Simulation summary

| Compound | Space group | System | experiment | Theory | Volume [Å³/atom] |
|---|---|---|---|---|---|
| vanadium aluminum carbide MAX phase | - | -0.5% biaxial strain in the (11-20) plane | - | hybrid DFT (HSE06) | 11 |
| MgHg2ZnTe4 | P-4m2 | - | - | hybrid DFT (HSE06) | 33 |
| intermetallic Y3CuNi2 | #123 | - | - | BEEF-vdW | 20 |
| SnCu2S2Se | #44 | - | - | DFT (r2SCAN) | 21 |
| Hg2Cd4S3TeSe2 | #8 | - | - | SG4 | 28 |
| Ca3SnS4 | P4/mmm | at 6 GPa | - | vdW-DF | 23 |
| 4H-silicon carbide | - | - | SiC (R3m): volume = 10.33 Å³/atom (diffraction) | PET-MAD-S 1.6 (machine-learned potential) | 10 |
| Al2Cu2NiPtTi2 | #115 | - | - | SCAN | 13 |
| zinc hafnium nitride ZnHfN2 | #156 | at 20 GPa | - | PET-OMat-S+D3(BJ) (machine-learned potential) | 11 |
| strontium calcium germanide SrCa3Ge4 | #8 | - | - | PET-OMAD-S (machine-learned potential) | 25 |
| yttrium potassium selenide YKSe2 | #164 | - | - | DFT (PBEsol) | 29 |
| In2Cu2Co2TiZr | #115 | +1.6% biaxial strain in the (110) plane | - | r2SCAN+SOC | 15 |